O5SbTa (Cc, #9) by DFT-HSE06 → atomic volume 11.8 Å³/atom
AgP2S6Sc (P-31c, #163) by r2SCAN+rVV10 → atomic volume 21.2 Å³/atom [experimental value: volume 21.28 Å³/atom (diffraction)]
As2Li2Si (Fdd2, #43) by DFT-r2SCAN → atomic volume 19.4 Å³/atom
Al2GaTa (I4/mmm, #139) by DFT-PBEsol → atomic volume 15.5 Å³/atom
Ag6O12S (F-43m, #216) by DFT-r2SCAN → atomic volume 12.6 Å³/atom
CoPtW (Imm2, #44) by DFT-PBEsol → atomic volume 13.5 Å³/atom
GaLi2Zn (P-43m, #215) by DFT-r2SCAN → atomic volume 14.5 Å³/atom
orthorhombic bismuth(III) sulfide by r2SCAN+D4 → atomic volume 25.3 Å³/atom [experimental value: volume 25.35 Å³/atom (diffraction)]